SrAu2SnS4 [I222] was studied in HSE06 hybrid DFT, where its calculated band gap equals 1.85 eV.
SbVO4 [P21/c, monoclinic] was studied in HSE06 hybrid DFT (remark: not the ground state; doubtful), where its calculated band gap equals 1.78 eV.
A 2D sheet of W3Mo2S6Se4 [Cm, monoclinic] (1 layer) was studied in HISS, where its calculated band gap equals 2.17 eV.
Within BEEF-vdW, a (100) film of WRh2Cu (about 8 Å thick ({110} on the underlying tetragonal axes), with Ni for the outermost Cu) is found to have a calculated band gap of 0.00 eV.
Ga3AlN3As [Pm, monoclinic] was studied in DFT-LDA, where its calculated band gap equals 0.00 eV.
Within HSEsol, a (001) slab of La4Ag2O (lanthanum silver oxide) [I4/mmm, tetragonal] (15.1 Å film) is found to have a calculated band gap of 0.00 eV.
Within HSE12, a (001)-oriented intermetallic Nb6Mo5Rh surface [Immm, orthorhombic] (6.8 Å film) is found to have a calculated band gap of 0.00 eV.
Within HSE12s, the (111) surface of Pd6Ag2B [Fm-3m] (4.6 Å film) is found to have a calculated band gap of 0.00 eV.
Hg2Zn2STe3 [P1, triclinic] was studied in r2SCAN meta-GGA, where its calculated band gap equals 0.20 eV.
Within GGA-PBEsol, SrInGaO4 (strontium indium gallium oxide) [Imma, orthorhombic] is found to have a calculated band gap of 1.82 eV.
A film, in (100) orientation, of Zr2PtSi2Ge (about 8 Å thick (on the ordered crystal's own axes), with Ta for the outermost Ge) was studied in r2SCAN meta-GGA, where its calculated band gap equals 0.00 eV.
Within HSE06 hybrid DFT, a (100)-oriented Li4CuNBr2 surface [Immm, orthorhombic] (7.3 Å film) is found to have a calculated band gap of 1.75 eV.
Within HSE06 hybrid DFT, a (110)-oriented W2MoGe2Si4 surface [I4mm, tetragonal] (9.1 Å film) is found to have a calculated band gap of 0.00 eV.
Within HSE06 hybrid DFT, a (110)-oriented intermetallic Rh3Pd surface [P4/mmm, tetragonal] (3.8 Å film) is found to have a calculated band gap of 0.00 eV.
Within PBEsol+DMFT, a (010) slab of TiVO4 (titanium vanadium oxide) [Pmc21, orthorhombic] (8.7 Å film) is found to have a calculated band gap of 0.49 eV.
Within HSE06 hybrid DFT, Ti3CoIr2Rh3Al3 [Imm2, orthorhombic] is found to have a calculated band gap of 0.00 eV.
Within GGA-PBEsol, intermetallic RhPd8 [I4/mmm, tetragonal] is found to have a calculated band gap of 0.00 eV.
A (100) slab of SrAuCuGe2 (strontium gold copper germanide) [I-4m2, tetragonal] (8.7 Å film) was studied in r2SCAN meta-GGA, where its calculated band gap equals 0.00 eV.
Within HSE06 hybrid DFT, the (110) surface of Sc5Co4Pd [P4/mmm] (8.7 Å film) is found to have a calculated band gap of 0.00 eV.
The (100) surface of Hf2Ni2Sn [P42/mnm] (14.0 Å film) was studied in HISS, where its calculated band gap equals 0.00 eV.
Within HSE06 hybrid DFT, a (110)-oriented intermetallic ZrPdNiSn surface [F-43m, cubic] (9.1 Å film) is found to have a calculated band gap of 0.00 eV.
intermetallic Au6Ag2Zn3 [C2/m, monoclinic] was studied in HSE03, where its calculated band gap equals 0.00 eV.
Within GGA-PBEsol, Ga3AlBAs5 [Cm, monoclinic] is found to have a calculated band gap of 0.54 eV.
a (10-10)-oriented intermetallic MgYSc2Zn4 surface [R-3m, rhombohedral] (6.8 Å film) was studied in HSE06 hybrid DFT, where its calculated band gap equals 0.00 eV.
Within HISS, a (100)-oriented intermetallic Y8ZnAl2 surface [C2/m, monoclinic] (8.8 Å film) is found to have a calculated band gap of 0.00 eV.
In experiments on bulk ThNF (R-3m), the band gap is 3.0 eV (approximate experimental value). A (10-10) slab of ThNF (thorium nitride fluoride) [R-3m, rhombohedral] (6.9 Å film) was studied in GGA-PBEsol, where its calculated band gap equals 1.38 eV.
Within HSE12, the (100) surface of NbW8 [I4/mmm] (9.5 Å film) is found to have a calculated band gap of 0.00 eV.
A (001) slab of BaAgSi (barium silver silicide) [P213, cubic] (10.2 Å film) was studied in TASK, where its calculated band gap equals 0.00 eV.
A film, in (100) orientation, of Mg2TaN3 (magnesium tantalum nitride) (about 10 Å thick ({11-20} on the underlying hexagonal axes), with Cd for the outermost Mg) was studied in HSE06 hybrid DFT, where its calculated band gap equals 2.67 eV.
Nb2V3Fe [P63/mmc] was studied in r2SCAN meta-GGA, where its calculated band gap equals 0.00 eV.
Within HSE06 hybrid DFT, a (010) film of CaZr5N6 (about 15 Å thick ({110} on the underlying cubic axes), with As for the outermost N) is found to have a calculated band gap of 0.00 eV.
The (110) surface of W3GeSi5 [I4mm] (4.6 Å film) was studied in r2SCAN+SOC, where its calculated band gap equals 0.00 eV.